* Mn4Co5 (I4/mmm): DFT (r2SCAN) unit-cell parameter a 8.723 Å, c-axis lattice parameter 2.876 Å, ρ 7.808 g/cm3, average nearest-neighbor distance ⟨d_NN⟩ 2.435 Å, smallest first-neighbour distance of cobalt 2.424 Å, maximum first-shell Co–neighbour separation r_max 2.555 Å
* YSc₃N₂ (P6₃/mmc), -2.4% equibiaxial strain in (0001): DFT (r2SCAN) unit-cell parameter a 3.167 Å, c-axis lattice parameter 22.44 Å, ρ 4.290 g/cm3, average nearest-neighbor distance ⟨d_NN⟩ 2.361 Å, smallest first-neighbour distance of nitrogen 2.183 Å, maximum first-shell N–neighbour separation r_max 2.269 Å
* n-butane (C₄H₁₀), at 3 GPa: HSE06+D3 unit-cell parameter a 5.318 Å, b-axis lattice constant 4.825 Å, c-axis lattice parameter 7.123 Å, ρ 1.089 g/cm3, average nearest-neighbor distance ⟨d_NN⟩ 1.090 Å, smallest first-neighbour distance of hydrogen 1.088 Å; vs expt.: C4H10 (P21/c): a = 5.708, b = 5.174, c = 7.87 Å (65 K, neutron powder diffraction, on the paper's own axes)
* NiCoCr₄B₄ (Pmmm), -2% equibiaxial strain in (100): DFT (r2SCAN) unit-cell parameter a 3.075 Å, b-axis lattice constant 4.263 Å, c-axis lattice parameter 6.455 Å, ρ 7.239 g/cm3, average nearest-neighbor distance ⟨d_NN⟩ 1.966 Å, smallest first-neighbour distance of cobalt 1.987 Å